r2SCAN meta-GGA run on Ca2 Ga3 Zn1 (Cm, No. 8), (001) facet finished: surface energy = 0.7 J/m²
QSGW with the vertex run on Rb2SnSb2Se6 (P-3) finished: band gap by QSGW with the vertex = 1.53 eV, least direct gap by QSGW with the vertex = 1.90 eV
r2SCAN+U run on Ruddlesden-Popper Sr3Fe2O6 finished: bulk modulus = 122 GPa
HSE06 hybrid DFT run on NaAsF6 (Fm-3m) finished: computed band gap = 8.1 eV
HSE06 hybrid DFT run on CsNaTiO3 (Cmcm) finished: formation energy = -2.5 eV per atom
r2SCAN+D4 run on beta-GaS (P63/mmc) finished: computed band gap = 2.0 eV; vs measured: band gap = 2.4 eV (approximate)
r2SCAN meta-GGA run on B12 Na2 Ni2 O21 (C2/c, No. 15) finished: volume = 10 Å³ per atom; vs measured: volume = 9.78 Å³/atom (diffraction)
DFT (PBEsol) run on Zr2AlC MAX phase (P63/mmc, No. 194) finished: bulk modulus = 133 GPa